{"compound": "tetragonal HfSiO4", "space_group": "I4_1md, no. 109", "method": "r2SCAN+rVV10", "atomic volume [A^3/atom]": 10, "lab value": "HfSiO4 (I41/amd): volume 10.73 Å³/atom (diffraction)"}